First-principles data

r2SCAN gives a Ru-for-Si substitution (Ru_Si) in pyrite-type SiN2 (12.5% Ru doping) a lattice constant a of 4.500 Å, an average distance from the impurity site to the 6 nearest atoms of 2.012 Å and a relative change in volume per atom of 4.075 %.
PBEsol gives MnPdS2 in R-3m (remark: doubtful: it relaxed to a cell whose proportions differ from the given one's by over 8%) a V/N of 15.2 Å³ per atom.
PET-OMAD-S (machine-learned potential) gives W3Pt in Pm-3n a V/N of 15.5 Å³ per atom.
rSCAN predicts that an Al-for-Hg substitution (Al_Hg) (next to 1 S and 3 Se) in Cd4Hg2S5Se in P3m1 (1 out of 6) (remark: doubtful: it includes the strain energy of another functional's geometry) has a substitution energy E_sub of -1.43 eV.
PBEsol predicts that a Sb-for-Si substitution (Sb_Si) (6-fold site) in Fe3Al2Si3 in P-1 (1 out of 12) has a substitution energy E_sub of 1.95 eV.
PET-OMAD-S (machine-learned potential) gives Hf3ZrRh2 in P4/mmm a VRH shear modulus G of 47.54 GPa, a polycrystalline Young's modulus (Hill) of 127.6 GPa, an elastic stiffness coefficient c11 of 188.6 GPa, an elastic stiffness coefficient c12 of 133.4 GPa, an elastic stiffness coefficient c13 of 100.3 GPa and an elastic stiffness coefficient c33 of 175.7 GPa.
PBEsol predicts that the (110) face of MgY2Sc in P4mm (7.4 Å thick film) has a surface energy of 1.08 J/m².
MACE-MPA-0 (machine-learned potential) gives a neutral Hf interstitial in HfIn2 in P4/mmm (24-atom cell, Hf-rich) a formation energy E_f of 1.14 eV.
r2SCAN gives Ti11PbAu4 in Immm (near configuration) (remark: doubtful) a pairwise interaction energy ΔE_int (positive = repulsive) of 0.234 eV.
HSE06 predicts that a (010)-oriented film of Ni5Al (~11 Å slab cut parallel to {110} of the cubic parent structure, with Pt occupying the outermost Ni sites) has a calculated electronic band gap of 0.00 eV.
r2SCAN+rVV10 predicts that the (10-10) face of MnCuGa in P-62m (14.1 Å thick film) has a WF of 4.47 eV.
HSE06 gives Y3C in R-3m a calculated electronic band gap of 0.00 eV.
HSE06 gives the (010) face of Pd2AsTe in P2_1/c (16.1 Å thick film) (remark: doubtful: it includes the strain energy of another functional's geometry) a surface energy of 0.69 J/m².
DD-RSH-CAM predicts that S substituting for O (site 1 of 4) in KLiCd3O4 in Cm (1 in 12) has a calculated max. energy gap near EF of 2.995 eV and a calculated occupied-unoccupied gap of 2.995 eV.
TM gives YCd7Se8 in P4/mmm (distant pair) (remark: doubtful: it includes the strain energy of another functional's geometry) a pairwise interaction energy ΔE_int (positive = repulsive) of 0.782 eV.
HSE06 predicts that a Hf-for-Ti substitution (Hf_Ti) (site 2 of 2) in Ti3NbGe8 in C222 (1 out of 6) (remark: doubtful: it includes the strain energy of another functional's geometry) has a substitution energy E_sub of -0.01 eV.
HSE06 gives the (001) face of CaIrGaAl in C2/m (21.3 Å thick film) (remark: doubtful: it includes the strain energy of another functional's geometry) a surface energy of 1.10 J/m².
HSE06 predicts that rhombohedral perovskite KNbO3 has a calculated max. energy gap near EF of 3.897 eV and a calculated occupied-unoccupied gap of 3.897 eV.
r2SCAN gives Cd substituting for Zn in ZnIn2SiO6 in R-3 (1 in 4) a substitution energy E_sub of 1.14 eV.
HSE06 predicts that the (10-10) face of MgZn2O3 in P-3m1 (7.8 Å thick film) has a calculated minimum direct energy gap of 2.457 eV. When MgZn2O3 (alloy, P63mc) is measured, the band gap is 3.99 eV (film, optical transmission).
PBEsol gives a neutral interstitial C atom (C_i) in Ag2In6Sn in Cm (27 atoms per supercell) a density of states within about 0.4 eV of the Fermi energy of 0.411 states/eV per atom.
PBEsol gives the (110) face of pyrite-type PdN2 (3.4 Å thick film) (remark: doubtful: a label or description may not fit the structure that was computed) a film thickness (nucleus to nucleus) of 3.842 Å.
HSE06 predicts that the (010) face of MgHgS2 in Cm (8.2 Å thick film) has an average nearest-neighbor distance ⟨dNN⟩ of 2.421 Å, a film thickness (nucleus to nucleus) of 6.620 Å and a shortest nearest-neighbor distance of 2.373 Å.
HSE06 gives the (100) face of Sr6Zn5Al in Cmmm (8.1 Å thick film) a density of states within about 0.2 eV of the Fermi energy of 0.758 states/eV per atom.